Simulation summary

With DFT (r2SCAN), we obtain for wurtzite MgTe (remark: without LO-TO splitting) a maximum zone-center phonon frequency (no LO-TO splitting) of 266 1/cm.
With DFT (PBE), we obtain for B2 NiTi (Pm-3m, cubic) a mean atomic volume of 13.6 Å^3/atom. In the lab, NiTi (P21/m) shows a volume of 13.70 Å³/atom (diffraction).
With DFT (r2SCAN), we obtain for SrC2-II (C2/c, monoclinic) (remark: without LO-TO splitting) a maximum zone-center phonon frequency (no LO-TO splitting) of 1915 1/cm. When SrC2 (I4/mmm) is measured, the highest zone-centre phonon is 1850 cm⁻¹ (powder).
Calculations on Hf2Ti2CrN5 (I4mm) with DFT (PBEsol) yield a net magnetic moment μ of 0.23 μB per atom.
With DFT (PBEsol), we obtain for WC-type WN (-0.8% (0001) biaxial strain) a strain along the (0001) plane normal of 0.525 %.
With SevenNet-0+D3(BJ) (machine-learned potential), we obtain for HfSn3O8 (C222, orthorhombic) (-2.25% (001) biaxial strain) a mean atomic volume of 13.8 Å^3/atom.
Calculations on RuCoNi2 (Cc) with SevenNet-l3i5 (machine-learned potential) yield a compression modulus of 233 GPa.
With PET-OMat-S (machine-learned potential), we obtain for Hf3VO8 (Immm, orthorhombic) a GH of 97.62 GPa, a Hill Young's modulus EH of 253.2 GPa, a VRH Poisson's ratio of 0.297, a longitudinal wave velocity of the polycrystalline aggregate of 6.437 km s⁻¹, a vt (polycrystal) of 3.461 km s⁻¹ and a Debye temperature ΘD from the average sound velocity of 500.7 K.
Calculations on Co4GeSi3 (R3, rhombohedral) (under 8 GPa) with SevenNet-0 (machine-learned potential) yield a wavenumber of the lowest-lying optical phonon at the Brillouin zone centre (negative if imaginary) of 160.9 1/cm.
With DFT (PBEsol), we obtain for YbMg2Sb2 (P-3m1, trigonal) a mean atomic volume of 27.4 Å^3/atom. Experiment gives YbMg2Sb2 (P-3m1) a volume of 28.24 Å³/atom (diffraction).
With vdW-DF-cx, we obtain for AuAlMn3O8 (Cm, monoclinic) a largest single-site spin moment (m_max) of 2.693 Bohr magnetons.
Calculations on TaW3Si8 (I4/mmm, tetragonal) with DFT (r2SCAN) (remark: doubtful: it includes the strain energy of another functional's geometry) yield a ΔEf of -0.31 eV/atom.
With HSE06@PBE, we obtain for GaAl2N3 (C222) (at 2.5 GPa) a calculated lowest direct band-gap energy E_dir of 4.721 eV. Experiment gives GaAl2N3 (alloy, P63mc) a band gap of 4.87 eV (film, optical transmittance and reflectance).
Calculations on full-Heusler MnNi2Ge with optB88-vdW yield a net magnetic moment μ of 0.93 μB per atom.
With hybrid DFT (HSE06), we obtain for a two-dimensional (2D) nanosheet of ZrSnS4 (same cell size and shape as ZrSnSe4) a calculated bandgap of 1.28 eV.
Calculations on WSeTe (R3m, rhombohedral) with optB88-vdW yield a ΔEf of -0.27 eV/atom.